Formula, Space group, Functional, Cell volume per atom [Å³/atom], experiment
Sb2O5, Cc, DFT (PBEsol), 16.7, Sb2O5 (C2/c): volume = 11.37 Å³/atom (diffraction)
Hf2NS2, R-3m, r2SCAN+rVV10, 17.1, -
Cs2Hg6Te7, P42nm, r2SCAN+rVV10, 37.7, -
K3Ru4P4, I4/mmm, DFT (r2SCAN), 24.4, -